C5H5BrClN (Pca21): calculated and measured properties

Volume: calculated: HSE06+D3(BJ) 12.42 Å³/atom; r²SCAN+rVV10 12.21 Å³/atom; PET-OMat-S+D3(BJ) (machine-learned potential) 12.64 Å³/atom; r²SCAN+D3(BJ) 12.35 Å³/atom; rVV10 12.31 Å³/atom | lab: 12.89 Å³/atom (297 K, diffraction)